Computed values

crystal; symmetry; case; method; remark; mean electron effective mass [m_e]; experiment
orthorhombic Ge1 Hf1 O8 Si2; Immm; -; r2SCAN; -; 0.39; -
rhombohedral aluminum carbide; -; (0001) plane strained biaxially by -1.5%; r2SCAN; -; 0.35; -
orthorhombic F4 K2 O1 Te1; Cmcm; at 4.5 gigapascals; r2SCAN; -; 1.87; -
Ba3SrO4; Pm-3m; +4.5% uniaxial strain along [001]; PBE; -; 0.52; -
orthorhombic Mg1 O2 Zn1; Pmmn; +2.4% strain applied along the [001] axis; r2SCAN; -; 0.29; -
Cs2AgInCl6 double perovskite; Fm-3m; +2% uniaxial strain along [111]; PBEsol; -; 0.26; -
rhombohedral sodium antimony disulfide; R-3m; -; PBEsol; -; 0.24; -
InGaZnO4; R3m; +1.5% uniaxial strain along [0001]; PBEsol; -; 0.18; unstrained InGaZnO4 (R-3m): electron mass = 0.2 m_e (Seebeck coefficient against carrier density)
rhombohedral Bi1 Fe2 In1 O6; R3; -; PBE; -; 1.35; -
SnPtS4; P2/m; -; PBE+D3(BJ); -; 0.48; -
orthorhombic Hf2 K1 Lu1 O6; Amm2; at 8 gigapascals; PBEsol; -; 0.49; -
monoclinic Mo2 S1 Se2 Te1; Cm; -; PBE+D3(BJ); doubtful; 0.67; -
monoclinic Al1 As1 Ga5 P5; Cm; at 0.5 gigapascals; PBE; doubtful; 0.24; -
orthorhombic Cd1 O4 Sn2 Zn1; Imm2; at 6 gigapascals; r2SCAN+rVV10; -; 0.66; -
rhombohedral Bi1 Li2 Nb1 O6; R3; -; PBEsol; -; 0.62; -
Pt2 S2 Se4 Ti1; -; nanosheet, ε_xx = +2%, other strain components zero, x ∥ shortest lattice vector; LDA; doubtful: the k-points may have missed a band edge, or a crossing of bands; 1.07; -
W2Mo2SSe7; Pm; +1.5% biaxial strain in the (001) plane; PBE+D3(BJ); doubtful; 0.54; -
orthorhombic Al1 N3 Sc1 Y1; Imm2; -; r2SCAN; doubtful; 0.33; -
LiO4I; I41/a; -; PBEsol; -; 0.44; -
monoclinic Pb4 S1 Se1 Te2; C2/m; -; GLLB-SC; doubtful; 0.16; -
orthorhombic hafnium silicate; Cmmm; -; PBEsol; -; 0.52; -
Mo4SSe7; Pm; -3% biaxial strain in the (001) plane; PBE+D3(BJ); doubtful; 0.43; -
monoclinic Cd3 Hg1 S6 Zn2; Cm; -1.2% strain applied along the [100] axis; RPBE; -; 0.15; -
rhombohedral Fe1 La2 Na1 O6; R-3; (11-20) plane strained biaxially by -1%; LAK; doubtful; 1.92; -